Zn5S3Se2 (Cm), +3% uniaxial strain along [001] / LDA / average electron effective mass 0.12 mₑ
B20 iron monosilicide / PBE / calculated min. direct gap 0.171 eV; vs experimental value: smallest direct gap = 0.07 eV (cubic FeSi (B20), single crystal, 7 K, spectroscopic ellipsometry)
LiScCoH5 (P4/nmm), +3% biaxial strain in the (001) plane / HSE06 (remark: doubtful: the step to a band edge, which was taken from another method's bands, may not hold here) / calculated energy gap 1.21 eV
GdEu₂Ni₇B₂ (P6₃/mmc) / PBE+U / net magnetic moment μ 1.79 μB per atom
ordered W₀.₅Mo₀.₅N (Pmm2), -0.5% [001] uniaxial strain / PBE / unit-cell edge length a 2.874 Å / b 2.885 Å / lattice constant c 4.955 Å / D_calc 12.44 g/cc / mean nearest-neighbour distance 2.178 Å / shortest W–neighbor distance in the first coordination shell 2.159 Å
Hg₂ZnTe₃ (C2) / LDA (remark: doubtful) / harmonic mean of the directional hole effective masses 0.501 mₑ
HfGeSi₂O₈ (I4̄m2), -2% biaxial strain parallel to (001) / PBE0 / calculated min. direct gap 4.254 eV
β-silicon nitride, P63 starting geometry / PBE+D3(BJ) / atomic volume 10.4 Å³/atom; vs experimental value: volume = 10.42 Å³/atom (diffraction)
barium aluminum tantalate (Fm3̄m) / SevenNet-l3i5 (machine-learned potential) / bulk modulus 164 GPa
MoNi2Sn (Fm-3m), +0.5% biaxial strain in the (001) plane / PBEsol / net magnetic moment μ 0.26 μB per atom
Au₉In₂Sn (P3̄m1) / r2SCAN / atomic volume 18.6 Å³/atom
HfP₂S₆ (Fdd2) / revPBE / atomic volume 28.7 Å³/atom
TaWCo₄ (F4̄3m), ferromagnetic configuration / PBEsol / DOS within ~0.2 eV of EF 1.636 states/eV per atom / DOS spin polarization near EF -16.76 % / highest spin magnetic moment among all atomic sites 0.317 Bohr magnetons
ordered CsCl₀.₅I₀.₅ (R3̄m) / LDA / εs 5.4
TiSi₂O₆ (C222) / MACE-MPA-0+D3(BJ) (machine-learned potential) / E_form -3.01 eV/atom
SrAgSCl (P4/nmm) / r2SCAN / atomic volume 23.1 Å³/atom